DFT results

| compound | space group | case | method | remark | result | expt. |
|---|---|---|---|---|---|---|
| SrYAsS | R3m | - | DFT-r2SCAN | - | E_f -2.04 eV per atom | - |
| orthorhombic GaBa | Cmcm | - | r²SCAN+rVV10 | the magnetic order is undecided | maximum local magnetic moment 0.09 Bohr magnetons; Js 0.07 T; magnitude of the spin polarisation P at the Fermi energy 11 %; energy gain of the FM state over the most stable alternative spin configuration 2.7 meV per magnetic atom | - |
| monoclinic GaPt3Rh2 | C2/m | (001) surface plane | DFT-r2SCAN | - | WF 5.41 eV | - |
| Cl–Si–O–Si(O)–H dimer structure under +1.2% strain | - | - | r²SCAN ΔSCF with a full core hole | - | oxygen 1s binding-energy shift ΔEB -0.62 eV; Si 2p core-level shift of the left atom 1.72 eV | - |
| MgRu2Sb | Fm-3m | (110) surface | learned potential, on a structure that it relaxed and DFT didn't | - | MLIP adsorption energy of H (MLIP-relaxed structure, no DFT relaxation) -0.94 eV; MLIP adsorption energy of N (MLIP-relaxed structure, no DFT relaxation) -0.98 eV; MLIP-predicted adsorption energy difference (H minus N) at the MLIP-optimized geometry without DFT reoptimization 0.04 eV | - |
| rhombohedral Pd2SrBa2 | R-3m | - | DFT-r2SCAN | - | E_f -0.45 eV per atom | - |
| orthorhombic PtPdMg | Cmmm | - | DFT-r2SCAN | - | density ρ 11.76 g/cc; decomposition energy ΔEd (compound minus competing phases) 7 meV/atom; E_coh per atom 4.48 eV per atom; DOS at the Fermi level 0.44 per eV per atom | - |
| tetragonal BeTlPS4 | I-4 | - | r²SCAN+rVV10 | - | computed E_gap 2.44 eV | - |
| hexagonal PaCsO3 | P63/mmc | - | r²SCAN+rVV10 | - | net magnetization 0.00 μ_B/atom | - |
| double perovskite WMgCa2O6 | - | - | r²SCAN+rVV10 | - | volume 11.4 Å³/atom | volume 11.60 Å³/atom (293 K, diffraction) |
| cubic HfPbBa2O6 | Fm-3m | - | DFT-r2SCAN | - | density ρ 8.30 g/cc; decomposition energy ΔEd (compound minus competing phases) 0 meV/atom; E_coh per atom 5.81 eV per atom | - |
| tetragonal ZnThPN | P4/nmm | - | DFT-r2SCAN | - | density ρ 7.88 g/cc; decomposition energy ΔEd (compound minus competing phases) 31 meV/atom; E_coh per atom 5.22 eV per atom | - |